DFT results

At the r2SCAN+D3(BJ) level, neutral antisite W on the Mo sublattice (W<sub>Mo</sub>) (next to 6 S) in WMoS<sub>3</sub>Se [P3m1, No. 156] (36-atom cell) shows a mean outward shift of the defect site's first shell of neighbours of -0.003 Å and a largest shift of a host atom of 0.006 Å.
According to DFT-PBEsol, Rb<sub>2</sub>N<sub>2</sub>O<sub>3</sub>SeS<sub>2</sub> [Pm, No. 6] (remark: doubtful: the cell and its end members may not have kept one structure) has an energy of mixing from Rb2N2O3S3 and Rb2N2O3Se3 in the Pm structure of 20.43 meV/atom.
At the HSE06@PBE level, PtNa<sub>2</sub>C<sub>2</sub> [P-3m1, No. 164] shows a computed widest gap near the Fermi level of 1.065 eV and a computed gap between filled and empty levels of 1.065 eV.
At the DFT (LDA) level, CaF2-type CoSi<sub>2</sub>(111) surface (12.2 Å film) shows a density of states within about 0.2 eV of the Fermi level of 0.509 states/eV per atom.
According to PET-OMat-S (machine-learned potential), FeCo<sub>2</sub>Si(110) surface [Fm-3m, No. 225] (6.0 Å film) has a surface energy of 1.9 J/m².
According to DFT-PBEsol, Al<sub>2</sub>O<sub>3</sub>(11-20) surface [R-3, No. 148] (9.6 Å film) has a computed band gap of 3.7 eV. In the lab, bulk Al2O3 (phase not stated) shows a band gap of 8.8 eV (approximate).
According to PET-OMat-S (machine-learned potential), V [Im-3m] has a volume of 13 Å³ per atom. Measurements on it find a volume of 13.94 Å³/atom (diffraction).
At the SCAN level, AlIn<sub>2</sub>Cu<sub>3</sub>O<sub>6</sub>(100) surface [C2/m, No. 12] (7.0 Å film) shows a computed band gap of 0.2 eV.
At the DFT-PBE level, RbCsI<sub>2</sub>(11-20) surface [R-3m, No. 166] (10.8 Å film) shows a mean distance to the nearest neighbour of 3.677 Å, a distance between the film's outermost nuclei of 8.085 Å and a shortest distance between two atoms of 3.602 Å.
At the DFT (r2SCAN) level, the (110) surface of B2 LuAu [Pm-3m] (12.3 Å film) shows a surface energy of 1.2 J/m².
According to DFT-PBE, Mo<sub>3</sub>KS<sub>3</sub>(0001) surface [P6<sub>3</sub>/m, No. 176] (8.8 Å film) has an ionization potential of 4.3 eV.
At the DFT (LDA) level, hexagonal LaH3O3 [P63/m] shows a formation energy of -2.2 eV per atom. As measured, LaH3O3 (P63/m) has a formation enthalpy of -1416 kJ/mol (powder, 298.15 K, solution calorimetry).
According to HSE06@PBE, Al<sub>3</sub>GaN<sub>4</sub> [Cm, No. 8] has a computed band gap of 4.9 eV. In the lab, Al0.75Ga0.25N (alloy, wurtzite, P63mc) shows a band gap of 5.25 eV (film, 300 K, deep-UV photoluminescence).
According to HSE06@PBE, BiBaNa [P-62m, No. 189] has a computed band gap of 1.0 eV.
At the PBE+D3(BJ) level, neutral antisite Al on the Ga sublattice (Al<sub>Ga</sub>) (site 2 of 5) in AlGa<sub>5</sub>PAs<sub>5</sub> [Pm, No. 6] (24-atom cell, from the pure elements) (remark: doubtful: it includes the strain energy of another functional's geometry) shows a formation energy of -0.2 eV.
According to DFT (LDA), a neutral Ca-site vacancy (V<sub>Ca</sub>) in Ca<sub>2</sub>NF [R-3m, No. 166] (28-atom cell, from the pure elements) (remark: doubtful: it includes the strain energy of another functional's geometry) has a formation energy of 5.2 eV.
At the DFT-PBE level, a neutral Ga-site vacancy (V<sub>Ga</sub>) (site 2 of 2) in AlGa<sub>2</sub>InO<sub>6</sub> [R3, No. 146] (40-atom cell, from the pure elements) shows a formation energy of 8.0 eV.
According to DFT-PBEsol, Ga substituting for Si in GeSiO4 [Cmmm] (1 in 4) has a lattice constant a of 6.158 Å, a lattice constant b of 6.160 Å, a lattice constant c of 2.822 Å, a mean distance from the doped site to its 6 nearest neighbours of 1.939 Å and a change in volume per atom of 3.471 %.
According to DFT-PBE, Co<sub>2</sub>LaGeSi(100) surface [I4mm, No. 107] (8.0 Å film) has a work function of 4.0 eV.
At the PBE+D3(BJ) level, GaSe [P-6m2] shows a computed widest gap near the Fermi level of 0.787 eV and a computed gap between filled and empty levels of 0.787 eV. In the lab, it shows a band gap of 2.03 eV (300 K, quoted from Bube 1960).
At the DFT (r2SCAN) level, NiRhAs(100) surface [P4/nmm, No. 129] (3.6 Å film) shows a work function of 4.8 eV.
At the DFT (r2SCAN) level, Zn<sub>5</sub>HgTe<sub>6</sub> [Cm, No. 8] shows a volume of 30 Å³ per atom.
At the DFT (LDA) level, an isolated sheet of Ge<sub>2</sub>Sc<sub>2</sub>Se<sub>5</sub> [P-3m1, No. 164] (1 layer) shows a computed band gap of 1.0 eV.
According to revTPSS, AlInPSb [R3m, No. 160] has a computed band gap of 0.3 eV.
At the DFT (r2SCAN) level, hexagonal InN(11-20) surface (10.6 Å film) shows an electron affinity of 4.9 eV. In the lab, InN (P63mc) shows an electron affinity of 5.8 eV (approximate).
At the DFT (LDA) level, TcAgO<sub>4</sub> [I4<sub>1</sub>/a, No. 88] shows a lattice constant a of 5.137 Å and a lattice constant c of 11.06 Å. As measured, it has a = 5.319, c = 11.875 Å (scheelite, X-ray diffraction).
At the rVV10 level, rutile MoO<sub>2</sub>(001) surface (4.0 Å film) (remark: doubtful: it includes the strain energy of another functional's geometry) shows a surface energy of 1.7 J/m².
According to DFT-PBE, a Nb-for-Re substitution (Nb<sub>Re</sub>) in ReO<sub>3</sub> [P6<sub>3</sub>22, No. 182] (under +1.5% of biaxial strain in the (0001) plane, 16.7% Nb) has a density of states within about 0.4 eV of the Fermi level of 0.252 states/eV per atom.
According to WC, Nb<sub>3</sub>CN<sub>2</sub> [P6<sub>3</sub>22, No. 182] has a density of states within about 0.4 eV of the Fermi level of 0.342 states/eV per atom.
According to PET-OMAD-S+D3(BJ) (machine-learned potential), the (100) surface of ScNbO4 [Pmn21] (10.2 Å film) has a surface energy of 1.4 J/m².
At the DFT (r2SCAN) level, Sc<sub>8</sub>P<sub>3</sub>I<sub>3</sub> [P-1, No. 2] shows a density of states within about 0.4 eV of the Fermi level of 0.715 states/eV per atom.
At the DFT-PBEsol level, a neutral F-site vacancy (V<sub>F</sub>) in matlockite (PbFCl) [P4/nmm, No. 129] (24-atom cell) (remark: doubtful) shows a net spin moment of the cell of 1 μB and a largest spin moment on one atom of 0.227 μB.